{"compound": "Gd₂PdAu intermetallic", "space_group": "Fm-3m", "method": "PBE", "volume [Å³/atom]": 23.4}
{"compound": "BeMgN₄Si₂", "space_group": "Pc", "method": "r²SCAN", "volume [Å³/atom]": 9.5}
{"compound": "LaZn₂ intermetallic", "space_group": "Imma", "method": "r²SCAN", "volume [Å³/atom]": 22.1, "experiment": "volume = 23.00 Å³/atom (diffraction)"}
{"compound": "MnFe₂Co intermetallic", "space_group": "F-43m", "method": "r²SCAN", "volume [Å³/atom]": 12.0}
{"compound": "Sr2ZnTeO6", "space_group": "C2/m", "method": "HSE06", "volume [Å³/atom]": 12.6}
{"compound": "FeINiO₆", "space_group": "P4₂nm", "method": "r2SCAN+U", "volume [Å³/atom]": 10.7}
{"compound": "La₆OsGa₂ intermetallic", "space_group": "Immm", "method": "r²SCAN", "volume [Å³/atom]": 30.4}
{"compound": "PSe₃V", "space_group": "C2/m", "method": "r2SCAN+rVV10", "volume [Å³/atom]": 22.5}